Calculated properties

* CuNd2Pt [Amm2]: PBEsol mean atomic volume 22.3 A^3/atom
* NiSiTi [P6_3mc]: PBEsol mean atomic volume 13.1 A^3/atom; vs expt.: NiSiTi (Pnma): volume 13.19 Å³/atom (diffraction)